DFT results

DFT (PBEsol) predicts that In6GaTe6Se (space group R3m, #160) (+2% biaxial strain in the (0001) plane) has a unit-cell edge length a of 4.375 Å, a lattice constant c of 71.80 Å, a crystallographic density Dx of 6.709 g cm⁻³, an average distance from each atom to its closest neighbor of 3.026 Å, a shortest center-to-vertex distance in the Se coordination polyhedron of 2.883 Å and a first-shell Se bond distance (max.) of 2.906 Å.
r2SCAN meta-GGA gives rock salt CaS (at 1.5 GPa) an atomic volume of 22.7 A^3/atom. In experiments on CaS (Fm-3m) at ambient pressure, the volume is 23.03 Å³/atom (diffraction).
DFT (PBEsol) gives VRuSi (space group F-43m, #216) a bulk modulus K of 197 GPa.
r2SCAN meta-GGA predicts that HfZr2TiO8 (space group C222, #21) has a first-shell Hf bond distance (max.) of 2.077 Å.